First-principles data

Formula & Space group & System & Theory & Result & measured \\
\hline
selenium trioxide & P6$_3$22, hexagonal & - & DFT-PBEsol & V/N 9 A^3/atom & SeO3 (P-421c): volume 15.32 Å³/atom (diffraction) \\
L12 ScRh$_3$ & - & - & BEEF-vdW & mean density of states in a window of roughly ±0.2 eV centred on E$_F$ 0.912 states/eV per atom; average band velocity magnitude at E$_F$ 3.959 10⁵ m/s & - \\
Ti$_3$NbNi$_2$ & Fmm2, orthorhombic & - & DFT (r2SCAN) & formation energy per atom -0.3 eV atom⁻¹ & - \\
RbAsCl3F & P1 & -3% biaxial strain in the (001) plane & HSE06+BSE & electron–hole binding energy of the lowest direct excitonic state 1.648 eV; lowest optically allowed excitonic transition energy 3.223 eV; refractive index at 589 nm including excitonic effects 1.932 & - \\
BaCaZn$_2$Si$_2$ & P$\bar{3}$m1, trigonal & - & AM05 & formation energy per atom -0.4 eV atom⁻¹ & - \\
Mg$_2$Cu$_6$C & Fm$\bar{3}$m, cubic & - & PET-MAD-S 1.6 (machine-learned potential) & B$_0$ 118 GPa & - \\
InGa$_3$Al$_2$Sb$_6$ & Cm, monoclinic & - & hybrid DFT (HSE06) & calculated E$_g$ 0.8 eV & - \\
CZTS & I$\bar{4}$2m, tetragonal & - & PET-MAD-S 1.6 (machine-learned potential) & isotropic average of the lattice thermal conductivity tensor at room temperature 7.642 W/(m K); phonon thermal conductivity κ$_{ph}$ in the plane normal to c at room temperature 7.857 W/(m K); c-axis lattice thermal conductivity at room temperature 7.212 W/(m K); average lattice thermal conductivity of the isotopically pure crystal at room temperature 7.721 W/(m K) & thermal conductivity 3 W/(m K) (300 K, measured total conductivity of a poor electrical conductor) \\
D0c Pt$_3$Al & - & - & LAK & formation energy per atom -0.7 eV atom⁻¹ & Pt3Al (P4/mbm): formation enthalpy -280 kJ/mol, or -0.7255 eV/atom (quoted from the de Boer 1988 and Pretorius 1991 compilations) \\
aluminum antimonide & P6$_3$/mmc, hexagonal & - & LAK & V/N 24 A^3/atom & AlSb (F-43m): volume 28.86 Å³/atom (diffraction) \\
YSc3C2Te2 & P3m1 & - & hybrid DFT (HSE06) & calculated E$_g$ 0.0 eV & - \\
FePt2Ni & P4/mmm & -1.5% uniaxial strain along [001] & MACE-MPA-0 (machine-learned potential) & lowest optical phonon frequency at Γ (imaginary shown as negative) 108.8 cm⁻¹ & - \\
Al2Te3 & Cc & at 1.5 GPa & PET-OMat-S (machine-learned potential) & V/N 31 A^3/atom & - \\
W$_3$VCN & Imm2, orthorhombic & +1.5% biaxial strain in the (010) plane & hybrid DFT (HSE06) & calculated E$_g$ 0.0 eV & - \\
SrYGa$_4$ & F$\bar{4}$3m, cubic & - & SevenNet-l3i5 (machine-learned potential) & B$_0$ 58 GPa & - \\
La$_4$Pd$_3$O$_8$ & I4/mmm, tetragonal & - & hybrid DFT (HSE06) & V/N 15 A^3/atom & - \\